Calculated properties

crystal, symmetry, system, functional, result, experiment
Fe6LuGe3Si3, P-6m2, +1.6% uniaxial strain along [0001], vdW-DF-C09, density of electronic states g(E) within roughly 0.4 eV on either side of the Fermi level 0.800 states/eV per atom; spin polarisation near the Fermi level -42.13 %; highest spin magnetic moment among all atomic sites 1.280 μ_B, -
Co3Fe13, P4/mmm, -, AM05, density of electronic states g(E) within roughly 0.4 eV on either side of the Fermi level 0.793 states/eV per atom; spin polarisation near the Fermi level 9.20 %; highest spin magnetic moment among all atomic sites 2.431 μ_B, -
Hf4CN2, Cmme, at 5 GPa, PW91, density of electronic states g(E) within roughly 0.4 eV on either side of the Fermi level 0.476 states/eV per atom, -
Ni3Pt5Ge2Si6, Pm, +1.5% uniaxial strain along [100], vdW-DF, density of electronic states g(E) within roughly 0.4 eV on either side of the Fermi level 0.305 states/eV per atom, -
W2MoReTe8, Pm, -, PBE, density of electronic states g(E) within roughly 0.4 eV on either side of the Fermi level 0.356 states/eV per atom, -
Ni2Co3Si10, R-3m, -, PBEsol, density of electronic states g(E) within roughly 0.4 eV on either side of the Fermi level 0.234 states/eV per atom, -
TiWIr2O8, Pm, -, PW91, density of electronic states g(E) within roughly 0.4 eV on either side of the Fermi level 0.410 states/eV per atom, -
AlGa5N5P, P3m1, +2.25% shear strain between [1-100] and [11-20], revPBE+D3(BJ), density of electronic states g(E) within roughly 0.4 eV on either side of the Fermi level 0.046 states/eV per atom, -
Ta3HfO8, R-3, at 4.5 GPa, r2SCAN, density of electronic states g(E) within roughly 0.4 eV on either side of the Fermi level 0.604 states/eV per atom, -
cubic nickel chromite, -, -, PBE, density of electronic states g(E) within roughly 0.4 eV on either side of the Fermi level 0.480 states/eV per atom; spin polarisation near the Fermi level 98.64 %; highest spin magnetic moment among all atomic sites 2.654 μ_B, "NiCr2O4 (Fddd): ordered moment = 1.83 μB (for Ni, 2 K, neutron powder diffraction)"
ordered CoS0.5Se0.5, P-4m2, -, LDA, density of electronic states g(E) within roughly 0.4 eV on either side of the Fermi level 0.991 states/eV per atom, -
W2TaTi, P-3m1, -, PBE, density of electronic states g(E) within roughly 0.4 eV on either side of the Fermi level 0.995 states/eV per atom, -